HSE06 run on Ba1 Sn2 Te3 (100) (space group C2/c, monoclinic), thickness t = 14.0 Å finished: calculated smallest direct gap = 1.436 eV
PBEsol run on ordered Cs0.5Rb0.5K2OCl (space group P4/m, tetragonal) (remark: doubtful: the cell and its end members may not have kept one structure) finished: energy of mixing from RbK2OCl and CsK2OCl in the P4/mbm structure = 2.713 meV/atom
PBEsol run on Ag3 Co2 Cu1 Sn2 (space group R-3m, rhombohedral), neutral copper antisite on the cobalt site, calculated in a cell of 32 atoms (remark: doubtful) finished: net spin moment of the cell = 0.000 μB, largest spin moment on one atom = 0.000 μB
PET-OMat-S (machine-learned potential) run on Cr1 Rh3 (space group P-6m2, hexagonal), nickel-on-rhodium substitution (next to 3 Cr and 9 Rh), substituted fraction x = 1/27 finished: substitution energy = 0.37 eV
HSE06 run on Al1 Pt5 Zn2 (space group Pbam, orthorhombic), silver-on-platinum substitution (next to 1 Al, 7 Pt and 4 Zn), substituted fraction x = 1/20 finished: substitution energy = 0.66 eV
HSE06 run on Ge2 Nb1 Ti2 (100) (space group P4/mbm, tetragonal), thickness t = 10.2 Å finished: work function = 4.10 eV
LDA run on La3AuZn2 (space group P4/mmm), (110) surface, 10.5 Å film finished: density of states within about 0.2 eV of the Fermi level = 1.003 states/eV per atom
HSE06 run on Au1 La2 Li1 O2 Se2 (space group P-4m2, tetragonal), cadmium-on-lithium substitution, substituted fraction x = 1/4 finished: calculated widest gap near the Fermi level = 1.696 eV, calculated gap between filled and empty levels = 0.000 eV
HSE06 run on ordered Ba0.5Ca0.5IrN (space group P-4m2, tetragonal), neutral calcium antisite on the iridium site, calculated in a cell of 24 atoms finished: density of states within about 0.4 eV of the Fermi level = 0.291 states/eV per atom
LDA run on PdAuAgCu (space group P4mm), (110) surface, 4.0 Å film (remark: doubtful: it includes the strain energy of another functional's geometry) finished: surface energy = 1.79 J/m²
rVV10 run on Fe1 O6 Pb2 Sn1 (space group R3, rhombohedral) finished: density of states within about 0.4 eV of the Fermi level = 0.362 states/eV per atom, spin polarisation near the Fermi level = -97.03 %, largest spin moment on one atom = 1.619 μB
HSE06+D3(BJ) run on ordered Hf0.75Ti0.25Se2 (space group R-3m, rhombohedral) finished: calculated widest gap near the Fermi level = 0.696 eV, calculated gap between filled and empty levels = 0.696 eV
r2SCAN run on C2 Cu1 Ga1 Nb4 (11-20) (space group P-6m2, hexagonal), thickness t = 6.2 Å finished: density of states within about 0.2 eV of the Fermi level = 0.579 states/eV per atom
WC run on Cd6 S1 Te5 (space group P3m1, trigonal), neutral fluorine interstitial, calculated in a cell of 36 atoms finished: calculated widest gap near the Fermi level = 0.709 eV, calculated gap between filled and empty levels = 0.000 eV
LDA run on SnPo (space group F-43m) finished: volume = 45.0 Å³ per atom
PBEsol+D3(BJ) run on Ag1 Ge3 Sr1 (100) (space group I4mm, tetragonal), thickness t = 6.8 Å (remark: doubtful) finished: density of states within about 0.2 eV of the Fermi level = 0.418 states/eV per atom
r2SCAN+SOC run on Er1 Mn2 Si2 (space group I4/mmm, tetragonal) finished: density of states within about 0.2 eV of the Fermi level = 0.592 states/eV per atom, largest spin moment on one atom = 2.749 μB, largest orbital moment on one atom, in size = 1.036 μB [lab value: ordered moment = 8.9 μB (for Er, 1.8 K, neutron powder diffraction)]
HSE06 run on Ga5NAs4 (space group Imm2), (100) surface, 5.8 Å film finished: calculated band gap = 1.16 eV
r2SCAN run on USbTe (space group P4/nmm) finished: density of states within about 0.4 eV of the Fermi level = 0.922 states/eV per atom, spin polarisation near the Fermi level = 79.79 %, largest spin moment on one atom = 2.623 μB [lab value: ordered moment = 1.93 μB (tetragonal P4/nmm, single crystal, for U, magnetization)]
HSE06 run on Ba3 O2 S3 Si1 (space group Cmm2, orthorhombic) finished: density = 4.086 g/cm³, mean distance to the nearest neighbour = 2.304 Å, lattice constant a = 8.327 Å, lattice constant b = 9.229 Å, lattice constant c = 6.010 Å, mean distance from O to its nearest neighbour = 1.625 Å
r2SCAN run on ordered Mg0.5Cd0.5S0.5Se0.5 (010) (space group Pmc21, orthorhombic), thickness t = 7.2 Å finished: ionization potential = 6.39 eV
r2SCAN run on orthorhombic perovskite BaTiO3, rubidium-on-barium substitution, substituted fraction x = 1/8 finished: lattice constant a = 3.956 Å, lattice constant b = 5.727 Å, lattice constant c = 5.761 Å, mean distance from the doped site to its 12 nearest neighbours = 2.886 Å, change in volume per atom = 0.213 %
PBEsol run on SrCaSi (space group F-43m), (110) surface, 7.8 Å film (remark: doubtful) finished: work function = 3.14 eV
rVV10 run on Cd2ZnSeTe2 (space group I-4m2) finished: calculated smallest direct gap = 0.346 eV
HSE06 run on TiNi4Al5 (space group P4/mmm) finished: density of states within about 0.4 eV of the Fermi level = 0.353 states/eV per atom
PET-OMAD-S (machine-learned potential) run on Cd4HgS2Te2Se (space group Cm) finished: bulk modulus = 49 GPa
HISS run on Ge4 Ni3 (001) (space group C2/m, monoclinic), thickness t = 9.3 Å (remark: doubtful: it includes the strain energy of another functional's geometry) finished: surface energy = 1.28 J/m²
PBEsol run on F6 Nb1 Zn1 (11-20) (space group P312, trigonal), thickness t = 10.0 Å finished: density of states within about 0.2 eV of the Fermi level = 1.205 states/eV per atom
r2SCAN run on Rh1 Sr2, (111)-oriented film, thickness ≈ 8 Å, Ca substituted for the outermost Sr finished: density of states within about 0.2 eV of the Fermi level = 1.035 states/eV per atom
PBEsol run on TaNbCo4 (space group P-6m2), neutral Ta vacancy, 36-atom cell, from the pure elements finished: defect formation energy = 2.60 eV
rVV10 run on S3 Se7 Sn4 V1 (space group P3m1, trigonal), indium-on-tin substitution (site 2 of 4), substituted fraction x = 1/12 finished: lattice constant a = 3.810 Å, lattice constant c = 29.64 Å, mean distance from the doped site to its 6 nearest neighbours = 2.780 Å, change in volume per atom = -0.134 %
HSE06 run on Al5 Cu1 Ni2 Ti2 (100) (space group P4/mbm, tetragonal), thickness t = 8.7 Å (remark: doubtful: it includes the strain energy of another functional's geometry) finished: surface energy = 2.04 J/m²